Simulation summary

Formula & Symmetry & Functional & Result & experimental value \\
\hline
cubic HfAg$_3$TlTe$_4$ & P$\bar{4}$3m, no. 215 & r2SCAN+rVV10 shifted to the HSE06 gap & n$_∞$ 2.68; electronic part of the relative permittivity (ε$_{el}$) 7.19; n at 589 nm 3.01; lowest photon energy with direct absorption coefficient α$_{dir}$ ≥ 1 μm⁻¹ 2.78 eV; computed absorption onset energy minus bandgap 0.43 eV; lowest photon energy with direct absorption coefficient α$_{dir}$ ≥ 10 μm⁻¹ 3.04 eV & - \\
monoclinic CuCsPSe$_3$ & P2$_1$/c, no. 14 & r2SCAN+rVV10 shifted to the HSE06 gap & n$_∞$ 2.37; electronic part of the relative permittivity (ε$_{el}$) 5.63; n at 589 nm 2.55; static electronic birefringence 0.249; birefringence (λ = 589 nm) 0.295; lowest photon energy with direct absorption coefficient α$_{dir}$ ≥ 1 μm⁻¹ 2.71 eV & - \\
BaP2O6 & P21/c & r2SCAN shifted to the HSE06 gap & n$_∞$ 1.63; electronic part of the relative permittivity (ε$_{el}$) 2.65; n at 589 nm 1.64; static electronic birefringence 0.013; birefringence (λ = 589 nm) 0.013; Abbe's number 80 & BaP2O6 (amorphous): refractive index = 1.5899 (at 546.1 nm) \\
rhombohedral Pb$_2$Ba$_3$Cl$_{10}$ & R$\bar{3}$m, no. 166 & r2SCAN shifted to the HSE06 gap+SOC & n$_∞$ 1.88; electronic part of the relative permittivity (ε$_{el}$) 3.54; n at 589 nm 1.93; static electronic birefringence 0.003; birefringence (λ = 589 nm) 0.002; Abbe's number 23 & - \\
Cs2AcNpSe4 & P2/m & r2SCAN+rVV10 shifted to the HSE06 gap & n$_∞$ 2.23; electronic part of the relative permittivity (ε$_{el}$) 4.96; n at 589 nm 2.43; static electronic birefringence 0.179; birefringence (λ = 589 nm) 0.378; lowest photon energy with direct absorption coefficient α$_{dir}$ ≥ 1 μm⁻¹ 1.96 eV & - \\
orthorhombic USc$_2$MnO$_8$ & Cmmm, no. 65 & r2SCAN+U shifted to the HSE06 gap & n$_∞$ 2.27; electronic part of the relative permittivity (ε$_{el}$) 5.17; n at 589 nm 2.38; static electronic birefringence 0.283; birefringence (λ = 589 nm) 0.325; Abbe's number 16 & - \\
monoclinic Mg$_2$Na$_3$SbSe$_6$ & C2/m, no. 12 & r2SCAN shifted to the HSE06 gap & n$_∞$ 2.61; electronic part of the relative permittivity (ε$_{el}$) 6.82; n at 589 nm 2.63; static electronic birefringence 0.246; birefringence (λ = 589 nm) 0.246; lowest photon energy with direct absorption coefficient α$_{dir}$ ≥ 1 μm⁻¹ 1.33 eV & - \\
triclinic InMnBi$_2$O$_6$ & P1, no. 1 & r2SCAN+U shifted to the HSE06 gap & n$_∞$ 2.30; electronic part of the relative permittivity (ε$_{el}$) 5.30; n at 589 nm 2.41; static electronic birefringence 0.134; birefringence (λ = 589 nm) 0.139; lowest photon energy with direct absorption coefficient α$_{dir}$ ≥ 1 μm⁻¹ 2.69 eV & - \\
akimotoite (MgSiO3) & R-3 & r2SCAN shifted to the HSE06 gap & n$_∞$ 1.70; electronic part of the relative permittivity (ε$_{el}$) 2.88; n at 589 nm 1.71; static electronic birefringence 0.011; birefringence (λ = 589 nm) 0.011; Abbe's number 95 & MgSiO3 (Pbca): electronic permittivity = 2.69 (along b, 60 K, polarised infrared reflectance); MgSiO3 (enstatite): refractive index = 1.65 (approximate average index); MgSiO3 (enstatite, Pbca): size of the birefringence = 0.009 (single crystal, at 589 nm, natural gem mineral) \\
orthorhombic ordered BiTe$_{0.5}$S$_{2.5}$ & Cmcm, no. 63 & r2SCAN+rVV10 shifted to the HSE06 gap & n$_∞$ 3.72; electronic part of the relative permittivity (ε$_{el}$) 13.8; n at 589 nm 3.88; static electronic birefringence 1.853; birefringence (λ = 589 nm) 1.291; lowest photon energy with direct absorption coefficient α$_{dir}$ ≥ 1 μm⁻¹ 0.91 eV & - \\
orthorhombic RbGe$_3$As$_3$ & Pnma, no. 62 & r2SCAN+rVV10 shifted to the HSE06 gap & n$_∞$ 3.32; electronic part of the relative permittivity (ε$_{el}$) 11.0; n at 589 nm 3.95; static electronic birefringence 0.346; birefringence (λ = 589 nm) 0.808; lowest photon energy with direct absorption coefficient α$_{dir}$ ≥ 1 μm⁻¹ 1.44 eV & - \\
tetragonal K$_5$Te$_3$ & I4/m, no. 87 & r2SCAN+rVV10 shifted to the HSE06 gap & n$_∞$ 2.10; electronic part of the relative permittivity (ε$_{el}$) 4.43; n at 589 nm 2.27; static electronic birefringence 0.301; birefringence (λ = 589 nm) 0.493; lowest photon energy with direct absorption coefficient α$_{dir}$ ≥ 1 μm⁻¹ 2.83 eV & - \\